Calculated properties

[WC] InAl2B3Sb5As (P1) (remark: doubtful: it includes the strain energy of another functional's geometry): energy of formation = 0.26 eV per atom
[optB88-vdW] RhCo (Pmmn), (100) surface, 6.5 Å film (remark: doubtful: it includes the strain energy of another functional's geometry): surface energy = 2.75 J/m²
[PBE+D3(BJ)] Pt2SSe2Te (P3m1): volume = 20.1 Å³ per atom
[PBE+D3(BJ)] SnGeSe4 (P2/m), sheet, 1 layer: calculated band gap = 0.23 eV
[HSE06@PBE] NaKTe (Pnma): calculated band gap = 2.76 eV
[DFT-PBE] GaRu3 (P63/mmc), Al replacing Ga (Al_Ga), 1 in 6: lattice constant a = 5.452 Å, lattice constant c = 4.354 Å, mean distance from the doped site to its 12 nearest neighbours = 2.690 Å, change in volume per atom = -0.149 %
[DFT-r2SCAN] MoNbAs2 (P-3m1), Sn replacing As (Sn_As) (site 2 of 2), 1 in 16: substitution energy = 1.56 eV
[rev-vdW-DF2] α-GeSe (Pnma), free-standing 2D crystal, 2 layers: cleavage energy = 0.50 J/m²
[DFT-r2SCAN] Ag3Ir3Mo2W4 (Pm), neutral Ag-on-Ir antisite defect (Ag_Ir) (next to 2 Ag, 2 Ir, 4 Mo and 4 W), 24-atom cell: density of states within about 0.4 eV of the Fermi level = 0.615 states/eV per atom
[rVV10] beta-Si3N4 (0001) surface, 4.4 Å film: calculated band gap = 1.22 eV [measured: bulk Si3N4 (amorphous): band gap = 5.0 eV (approximate value)]
[PET-OMAD-S (machine-learned potential)] Hf3CN2 (P-3m1), neutral Hf monovacancy (V_Hf) (next to 3 C and 3 N), under +0.8% of biaxial strain in the (0001) plane ({111} on the underlying cubic axes), 24-atom cell, from the pure elements: defect formation energy = 4.94 eV
[DFT-PBE] NbTaK2O6 (P4/mmm), neutral H interstitial (H_i), 30-atom cell: largest shift of a host atom = 0.142 Å
[GFN1-xTB (tight binding)] Al2Ga2InP5 (Cm): transverse speed of sound in a polycrystal = 3.271 km/s, elastic Debye temperature = 384.1 K
[DFT-PBE] ZrHfO4 (I-4m2), (100) surface, 4.0 Å film: ionization potential = 7.34 eV
[DFT-r2SCAN] Fe3Mo (P63/mmc), neutral Mo monovacancy (V_Mo), 24-atom cell, Mo-rich (remark: doubtful: it includes the strain energy of another functional's geometry): defect formation energy = 0.38 eV
[HSE06@PBE] theta-Al2O3 (100) surface, 5.7 Å film: calculated band gap = 6.11 eV [measured: bulk Al2O3 (θ, C2/m): band gap = 7.4 eV]
[DFT (LDA)] MoTa3Se8 (P1), neutral Ta monovacancy (V_Ta) (site 3 of 3), 24-atom cell: density of states within about 0.4 eV of the Fermi level = 0.496 states/eV per atom
[MACE-MPA-0 (machine-learned potential)] Al2Ba3Si2 (Immm): volume = 31.3 Å³ per atom [measured: volume = 29.86 Å³/atom (diffraction)]
[SCAN] In5GaTe4Se2, sheet (remark: doubtful: it includes the strain energy of another functional's geometry): energy of mixing from In5GaSe6 and In5GaTe6 as such sheets = 3.276 meV/atom
[DFT-PBEsol] SnSi2 (Imma), (100) surface, 6.1 Å film, hydrogen-capped: distance between the film's outermost nuclei other than H = 4.284 Å, shortest distance between two atoms other than H = 2.342 Å
[DFT-PBE] GaAlNP (P3m1): lattice constant a = 3.544 Å, lattice constant c = 5.857 Å, density = 3.692 g/cm³, mean distance to the nearest neighbour = 2.050 Å, shortest distance between two atoms = 1.895 Å
[DFT-HSE06] Sb2SeTe2 (R3m), free-standing 2D crystal, 2 layers: calculated band gap = 0.62 eV [measured: bulk Sb2SeTe2 (R-3m): band gap = 0.34 eV (296 K, optical transmission)]
[DFT-PBE] Si4Ge3C (P-43m): volume = 18.4 Å³ per atom
[RPBE] ZrSiO4 (Imm2), neutral O monovacancy (V_O) (site 2 of 4), 36-atom cell, from the pure elements (remark: doubtful: it includes the strain energy of another functional's geometry): defect formation energy = 4.57 eV
[DFT-PBEsol] PtGe2 (Pnnm), (010) surface, 9.3 Å film: mean distance to the nearest neighbour = 2.477 Å, distance between the film's outermost nuclei = 7.774 Å, shortest distance between two atoms = 2.439 Å
[DFT (LDA)] 3C-SiC (110) surface, 20.1 Å film, hydrogen-capped: electron affinity = 3.46 eV
[HSE06@PBE] ordered SnS1.5Se0.5 (P21/m), free-standing 2D crystal, 1 layer: calculated smallest direct gap = 1.896 eV
[DFT (LDA)] CaBrCl (110) surface (P2/m), 14.2 Å film: calculated band gap = 4.33 eV
[DFT-HSE06] Ti2ZrHfO8 (C222) (remark: doubtful: it includes the strain energy of another functional's geometry): energy of mixing from HfTiO4 and ZrTiO4 in the I-4m2 structure = 0.589 meV/atom
[PBEsol+D3] SnGe3S2Se6, free-standing 2D crystal (remark: doubtful): electron affinity = 5.39 eV
[LAK] Sn3Si2 (R-3m): density of states within about 0.4 eV of the Fermi level = 0.037 states/eV per atom
[HSE06@PBE] Ga5InN6 (Cm): calculated widest gap near the Fermi level = 2.470 eV, calculated gap between filled and empty levels = 2.470 eV